DFT results

Compound, Symmetry, Case, Method, Remark, Theoretical band gap [eV], experiment
CaMg2Ir, Cmcm, -, PBEsol, -, 0.00, -
KTmO2, R-3m, -, HSEsol, -, 0.00, -
Nb2AlN, P63/mmc, under biaxial strain of +1.2% in the (10-10) plane, PBEsol+D3(BJ)-ATM, -, 0.00, -
MnPd2, Cmcm, -, PBEsol+DMFT, not the ground state, 0.00, -
ordered SnCdS1.5Se0.5, Pmm2, -, CAM-B3LYP, -, 3.60, -
Sc6RuSe2, P-62m, at 3 GPa, PBEsol, -, 0.00, -
K2LiGaF6, Fm-3m, -, HSE06, -, 8.83, -
MAX-phase Nb2GaC, -, -1% [0001] uniaxial strain, PBEsol, -, 0.00, -
AgAlS2, Pna21, +3% uniaxial strain along [001], r2SCAN, -, 2.53, "unstrained AgAlS2 (I-42d): band gap = 3.19 eV (single crystal, 300 K, thermoreflectance)"
beta-PbO, -, "ε = +2% along [010], all other strain components zero", HSE06, -, 2.99, "unstrained PbO (orthorhombic, Pbcm): band gap = 2.7 eV (indirect)"
Au8In2SnPbSb4, Cmmm, [100]–[010] shear strain: +1.5%, OFR2, -, 0.00, -
Ge3C2, I-4m2, at 2 GPa, r2SCAN+rVV10, -, 0.00, -
C17H15PO4, P1, -, HSE06+D3(BJ), -, 3.88, -
CaPb2Hf3O9, Cmmm, at 4.5 GPa, HSE06, "doubtful: the k-points may have missed a band edge, or a crossing of bands", 4.28, -
C2H12F6N6Ti, C2/m, at 4 GPa, HSE06+D3(BJ), -, 4.09, -
Fe2Pd7, P-31m, -, PBEsol+DMFT, -, 0.00, -